DFT results

CSi₇ in Cm | r2SCAN | average C-site bond length (4 nearest neighbors): 2.020 Å
TiTe2 in P63/mmc | r2SCAN+rVV10 | D(E) averaged from about 0.2 eV below to about 0.2 eV above E_F: 0.569 states/eV per atom
BaSiS₃ in C2/m | HSE06 | heat of formation: -1.47 eV atom⁻¹
NiCuAs in P4/nmm | PBEsol | heat of formation: -0.16 eV atom⁻¹
Mg₂TeSe in P4/nmm, 2 + 2 superlattice | MS-PBEl | orientationally averaged effective hole mass (harmonic average): 0.531 m_0
Sn₅SSe₂Te₂ in R3m | r2SCAN | ρ: 5.917 g/cm^3 | average distance from each atom to its closest neighbor: 2.936 Å | lattice parameter a: 4.315 Å | lattice constant c: 54.23 Å | average Sn-site bond length (6 nearest neighbors): 3.088 Å
zirconia in Pca2₁, +1.2% shear strain between [001] and [010] | LAK | theoretical direct band gap: 4.615 eV [observed: unstrained ZrO2 (monoclinic, P21/c): smallest direct gap 5.3 eV (electron energy loss spectroscopy)]
Ti₂TaW₃ in P3m1 | PBEsol | D(E) averaged from about 0.2 eV below to about 0.2 eV above E_F: 1.065 states/eV per atom | modulus of rigidity (Hill average): 79.15 GPa | VRH Young's modulus: 212.4 GPa | single-crystal elastic constant C11: 326.5 GPa | single-crystal elastic constant C12: 185.5 GPa | single-crystal elastic constant C13: 166.6 GPa
InB₃P₃As in P3m1 | HSE06 | mean atomic volume: 15.3 A^3/atom
Ca₄P₂HI in R3̄m | PBEsol | elastic Debye temperature θ_D: 294.7 K
BaCaZnTe₃ in Cmcm, +4.5% shear strain between [001] and [100] | DD-PBE0 | theoretical electronic band gap: 2.17 eV
AlBN₂ in Cm, +1.5% biaxial strain in the (001) plane | HSE06 | theoretical direct band gap: 4.784 eV
Ti₂RhZn in Fm3̄m, on the lattice of Sc2RhZn | optPBE-vdW | D(E) averaged from about 0.2 eV below to about 0.2 eV above E_F: 1.423 states/eV per atom | mean Fermi velocity ⟨v_F⟩: 1.990 10⁵ m/s
BaSn₂O₃ in C2/c, +2.25% shear strain between [001] and [010] | HSE06 | theoretical electronic band gap: 1.69 eV
Ga₅In₃As₈ in P3m1 | r2SCAN (remark: without LO-TO splitting) | highest optical phonon frequency at Γ: 275 cm^-1
VPt in Pm3̄m, on the lattice of VRu | BLYP | maximum local spin moment: 1.465 Bohr magnetons